Calculated properties

Ca2AgPb (space group Amm2) / PBE / volume 29 Å³/atom
rock-salt indium nitride (space group Fm-3m), (001) biaxial strain, ε = +2.4% / PBEsol / volume 13 Å³/atom [observed: unstrained InN (P63mc): volume 15.39 Å³/atom (diffraction)]
Cr3Ge (space group Pm-3n), -1% uniaxial strain along [110] / PBEsol / volume 12 Å³/atom
lanthanum ferrite (LaFeO3) (space group R-3c) / PBEsol / volume 11 Å³/atom [observed: LaFeO3 (Pnma): volume 12.10 Å³/atom (50 K, diffraction)]
MnCoPd3Fe3 (space group P-4m2) / PBE / volume 14 Å³/atom
TaW2 (space group Fmmm), (001) biaxial strain, ε = +2.4% / PBE / volume 17 Å³/atom
LiCuS2 (space group Pnnm), (010) biaxial strain, ε = -3% / vdW-DF2 / volume 18 Å³/atom
hcp Ni (space group P63/mmc) / EAM (force field) / volume 11 Å³/atom [observed: Ni (Fm-3m): volume 10.94 Å³/atom (diffraction)]
Tl2SbBi (space group P4/mmm), under uniaxial strain of +2% in the [001] direction / PET-OMAD-S (machine-learned potential) / volume 29 Å³/atom
BaCaTi2O6 (space group Amm2) / r²SCAN / volume 12 Å³/atom
LaY (space group P-6m2) / PET-MAD-S 1.6 (machine-learned potential) / volume 35 Å³/atom
Ga2AsBi (space group P-4m2) / PET-OMat-S (machine-learned potential) / volume 29 Å³/atom
spinel GeFe2O4, under 3 GPa / PBE / volume 11 Å³/atom [observed: GeFe2O4 (Fd-3m) at ambient pressure: volume 10.63 Å³/atom (diffraction)]
FeCo3Ni3Ge (space group P4mm) / MACE-MPA-0 (machine-learned potential) / volume 11 Å³/atom
arsenic telluride (As2Te3) (space group C2/m), under uniaxial strain of +1.6% in the [100] direction / PBE+D3(BJ) / volume 28 Å³/atom [observed: unstrained As2Te3 (C2/m): volume 28.25 Å³/atom (diffraction)]
Pt2NiCu3 (space group P-3m1) / PBE / volume 13 Å³/atom